Calculated properties

| Crystal | Space group | Case | Method | Theoretical band gap E$_{g}$ [eV] | observed |
|---|---|---|---|---|---|
| ordered PbSe$_{0.5}$Te$_{0.5}$ | R3m | at the lattice parameters of Hg$_{2}$SeTe | HSE06 | 0.74 | unstrained PbSe0.5Te0.5 (alloy, Fm-3m): band gap = 0.3 eV (300 K, optical gap) |